compound, symmetry, system, functional, remark, theoretical min. direct gap [eV], expt.
ordered In0.5Ga0.25Al0.25N, #156, -, DFT-PBE, -, 0.531, -
AlB2P2As, Imm2, -, HSE03, -, 0.829, -
KO3Cl, -, "thin (010)-oriented layer, about 11 Å thick, with S for the outermost O", DFT-PBEsol, -, 3.460, -
PbF4 (lead tetrafluoride), #139, -, PBE0@PBE, -, 4.914, -
Ga2AlNP2, #44, -, DFT-PBE, -, 0.464, -
Mg3Zn2HgO6, #5, "(100)-oriented surface, 9.8 Å film", r2SCAN+SOC, -, 1.780, -
MgGeN2 (magnesium germanium nitride), #156, "(11-20)-oriented surface, 6.4 Å film", GLLB-SC, -, 2.732, "MgGeN2 (Pna21): band gap 4.28 eV (film, optical transmittance)"
β-silicon nitride, #176, "(0001)-oriented surface, 7.3 Å film", HSE06@PBE, -, 3.273, "bulk Si3N4 (cubic spinel, Fd-3m): band gap 4.8 eV (powder, soft X-ray absorption and emission spectroscopy)"
Ba2YNbO6 (BYNO), #225, "(110)-oriented surface, 5.9 Å film", HSE06@PBE, -, 3.726, "bulk Ba2YNbO6 (Fm-3m): band gap 3.8 eV (powder, diffuse reflectance)"
InGa2N3, #36, -, DFT-PBEsol, -, 1.004, -
Bi3SbTe6, #8, -, PBEsol+D3, -, 0.342, -
ordered ZnSe0.5Te0.5, #160, "(11-20)-oriented surface, 8.3 Å film", hybrid DFT (HSE06), -, 2.680, "bulk ZnSe0.5Te0.5 (alloy, F-43m): band gap 2.12 eV"
Al3As2Sb, #156, "(11-20)-oriented surface, 4.1 Å film", DFT-PBEsol, -, 1.841, -
baddeleyite-type TiO2, P21/c, "(100) surface, 9.4 Å film", DFT-PBE, -, 2.354, "bulk TiO2 (anatase, I41/amd): smallest direct gap 3.5 eV"
ordered AlAs0.8Sb0.2, #160, "(11-20)-oriented surface, 4.1 Å film", hybrid DFT (HSE06), -, 2.582, -
BiSb (bismuth antimonide), #160, -, DFT (r2SCAN), doubtful: the gap is so narrow that the bands may be crossed or inverted, 0.391, -
InAlO3, #194, "(10-10)-oriented surface, 11.3 Å film", hybrid DFT (HSE06), -, 2.932, -
ordered Sn0.5Ge0.5O2, #113, "(100)-oriented surface, 9.2 Å film", PBE+D3(BJ), -, 1.537, -
AgBiS, Pnma, "(010) surface, 6.6 Å film", hybrid DFT (HSE06), -, 1.287, -
TiSnS4, -, "(110) film, about 8 Å thick (on the ordered crystal's own axes), with Se for the outermost S", hybrid DFT (HSE06), -, 1.352, -
BiSbSeTe2, #160, -, hybrid DFT (HSE06), -, 0.472, -
rock-salt silver(I) chloride, #225, "(001)-oriented surface, 11.2 Å film", DFT (r2SCAN), -, 2.683, bulk AgCl (Fm-3m): smallest direct gap 5.15 eV
TaNbO5, #11, "(010)-oriented surface, 5.7 Å film", DFT-PBE, -, 2.563, -
YAlO3 (yttrium orthoaluminate), #167, "(11-20)-oriented surface, 7.9 Å film", DFT (r2SCAN), -, 4.628, -